Mg2CdZnS4 [#121], Mn-for-Zn substitution, doped at 1 in 4, biaxially strained by +1.2% in the (001) plane by DFT-LDA -> net spin moment of the cell 5 μB, largest spin moment on one atom 4.302 μB
ScBiFe2O6 [#146], neutral vacant Bi site, periodic cell with 40 atoms by GGA-PBE -> net spin moment of the cell 2.993 μB, largest spin moment on one atom 3.724 μB
Co2As [#62] by PET-OMat-S (machine-learned potential) -> volume 12.0 Å³/atom; vs measured: Co2As (P-62m): volume 12.40 Å³/atom (diffraction)
alpha-SnS by GGA-PBE -> formation energy -0.46 eV/atom; vs measured: formation enthalpy -24 kcal/mol, or -0.52 eV/atom (herzenbergite)
GeSi15 [Cm] by WC -> theoretical widest gap near the Fermi level 0.204 eV, theoretical gap between filled and empty levels 0.204 eV
HfTiS4 [#10] by HSEsol (remark: doubtful: the step to a band edge, which was taken from another method's bands, may not hold here) -> theoretical band gap 0.77 eV
wurtzite CdS [P63mc] by GGA-PBEsol -> lattice constant a 4.130 Å, lattice constant c 6.721 Å, density 4.833 g/cm³, mean distance to the nearest neighbour 2.525 Å, shortest distance between two atoms 2.525 Å; vs measured: a = 4.14 Å, density 4.87 g/cm³
PtCuNi [#216], neutral vacant Ni site, periodic cell with 24 atoms by rSCAN -> density of states within about 0.4 eV of the Fermi level 0.967 states/eV per atom, spin polarisation near the Fermi level -59.04 %, net spin moment of the cell 7.239 μB, largest spin moment on one atom 1.045 μB
ZrTiTe4 [#10], Hf-for-Ti substitution, 1 out of 4 by DFT-LDA -> density of states within about 0.4 eV of the Fermi level 0.416 states/eV per atom
CdCl2-type NiI2 by PBE+D3(BJ) (remark: not the ground state) -> largest spin moment on one atom 1.224 μB; vs measured: ordered moment 1.6 μB (for Ni, at 4.2 K)
β-tin-type InSb, (100) slab, slab thickness = 9.0 Å by revPBE (remark: doubtful) -> density of states at the Fermi level 0.429 states/eV per atom
In2AlPAs2 [#8] by GGA-PBE -> longitudinal speed of sound in a polycrystal 4.690 km/s, transverse speed of sound in a polycrystal 2.644 km/s, elastic Debye temperature 293.5 K
W2MoGe2Si4 [Imm2] by GGA-PBE -> formation energy -0.24 eV/atom
gamma-LiFeO2 [I41/amd], (001) surface, 6.3 Å film by PET-OMat-S (machine-learned potential) (remark: not the ground state) -> surface energy 0.86 J/m2
Na2HgSI [P4/mmm] by GGA-PBE -> shear modulus (Hill average) 8.35 GPa, Young's modulus (Hill average) 22.10 GPa, highest zone-centre vibration of the computed cell 265.8 cm⁻¹
ZnHgTe2 [#8] by r²SCAN -> volume 31.8 Å³/atom
Zr3Ti4N7 [#71], Sn-for-Ti substitution (site 2 of 2), with 25% tin by GGA-PBE -> density of states within about 0.4 eV of the Fermi level 0.380 states/eV per atom
TiMoS4 [#187], Se-for-S substitution (next to 3 Mo), 1 out of 16 by PBE+D3(BJ) -> density of states within about 0.4 eV of the Fermi level 0.243 states/eV per atom
luzonite-type InGa3As4 by r2SCAN+D3(BJ)-ATM -> hole mass (harmonic mean over directions) 0.100 m_e
PtNiGa2 [#123], (110) slab, slab thickness = 6.4 Å by GGA-PBEsol (remark: doubtful) -> density of states within about 0.2 eV of the Fermi level 0.553 states/eV per atom
HfTiN2 [#129], (100) slab, slab thickness = 9.4 Å by PET-OMAD-S (machine-learned potential) -> surface energy 2.77 J/m2
B2 FeCo [Pm-3m], (110) surface, 5.9 Å film by MEAM (force field) -> surface energy 2.49 J/m2
TaNbC [P3m1] by rev-vdW-DF2 (remark: doubtful) -> mean Fermi velocity 3.355 10⁵ m/s
CuPt-ordered InAlP2 [R3m] by GGA-PBEsol -> lattice constant a 4.009 Å, lattice constant c 19.66 Å, density 3.709 g/cm³, mean distance to the nearest neighbour 2.407 Å, mean distance from In to its 4 nearest neighbours 2.511 Å
Ga2CO [R3m] by r²SCAN -> volume 12.3 Å³/atom
TiSiO4 [#65] by GGA-PBEsol -> mean electron effective mass 0.82 m_e
TaV2S6, ultrathin sheet by GGA-PBEsol -> work function 5.96 eV
CuAg3Br4 [#215] by GGA-PBE (remark: doubtful) -> mean electronic relative permittivity 5.807, long-wavelength refractive index (mean over directions) 2.410
GeSi2C2Sn [#8], (010) slab, slab thickness = 6.9 Å by PBEsol+D3 -> theoretical smallest direct gap 0.456 eV
Mo2S2SeTe [#8], ultrathin sheet, 1-layer slab by PBE+D3(BJ) -> formation energy -0.60 eV/atom
GaAl2P3 [#44], (100) slab, slab thickness = 3.9 Å by GGA-PBEsol -> ionization energy 5.89 eV
fluorite-type CoSi2 [Fm-3m], (111) surface, 18.6 Å film by GGA-PBE -> mean distance to the nearest neighbour 2.317 Å, distance between the film's outermost nuclei 16.94 Å, shortest distance between two atoms 2.298 Å